* Sr₆Si₂O(001) slab (P2₁/c), a half layer of O termination above 2 Sr: r2SCAN work function 2.57 eV
* Sc₆Se₅S(131) slab (C2/m), Sc termination above Sc₄Se₅S: r2SCAN work function 2.93 eV
* CoGa5 (I4/mcm), (101) surface, ending in Ga over Co: r2SCAN work function 4.19 eV
* CoCu₂YBa₂O₇(011) slab (Pmmm), a half layer of Ba termination above O: r2SCAN work function 3.58 eV
* Ti₂La₅O₁₂(001) slab (C2/m), LaO₂ termination above 2 O: r2SCAN work function 5.50 eV
* semi-Heusler copper manganese antimonide(111) slab, Mn termination above Cu: r2SCAN work function 3.82 eV
* ruarsite (RuAsS), (100) face, S termination above Ru: r2SCAN work function 5.05 eV
* Ho₅Ge₃C(10-11) slab (P6₃/mcm), a half layer of C termination above Ho: r2SCAN work function 2.82 eV
* Sc2MnRh5B2 (P4/mbm), (110) surface, ending in half a plane of Mn over ScRh2: r2SCAN work function 3.92 eV
* Rh₂MnZr(100) slab (P4/mmm), MnRh termination above ZrRh: r2SCAN work function 4.05 eV
* AuRuSc₂(101) slab (P4/mmm), Sc termination above Au: r2SCAN work function 3.12 eV
* double perovskite ReMgSr₂O₆(101) slab, O termination above SrO: r2SCAN work function 2.99 eV
* alpha-gadolinium(0001) slab, Gd termination above Gd: r2SCAN work function 3.65 eV [observed: work function 3.3 eV ((0001) face)]
* NiHf₃Sb₇(101) slab (Pnma), Sb termination above Sb and Sb: r2SCAN work function 4.53 eV
* Pd₆MnMg(114) slab (I4mm), Pd6MnMg termination above Pd6MnMg: r2SCAN work function 4.67 eV
* Cu3Au-type Pt₃Ti(100) slab, 2 Pt termination above TiPt: r2SCAN work function 5.03 eV [observed: Pt3Ti (Pm-3m): work function 5.02 eV (single crystal, (111) face, ultraviolet photoelectron spectroscopy)]
* Cu₂LuSi₂(101) slab (I4/mmm), a half layer of Lu termination above Cu: r2SCAN work function 3.38 eV
* InRu₂Y₂(001) slab (Immm), Y termination above Ru₂In: r2SCAN work function 2.49 eV
* TmPt2Si2 (I4/mmm), (103) surface, ending in Pt over Si: r2SCAN work function 4.26 eV
* Ru₂YGe₂(001) slab (I4/mmm), Ge termination above 2 Ru: r2SCAN work function 4.98 eV
* L12 trititanium aluminide(110) slab, TiAl termination above 2 Ti: r2SCAN work function 3.78 eV
* In₂Pt(110) slab (Fm-3m), In2Pt termination above In2Pt: r2SCAN work function 4.42 eV
* InNa₂(010) slab (C222₁), 2 In termination above Na: r2SCAN work function 2.97 eV
* Zn₂RuSc₃(001) slab (P4/mmm), Sc termination above Ru: r2SCAN work function 3.14 eV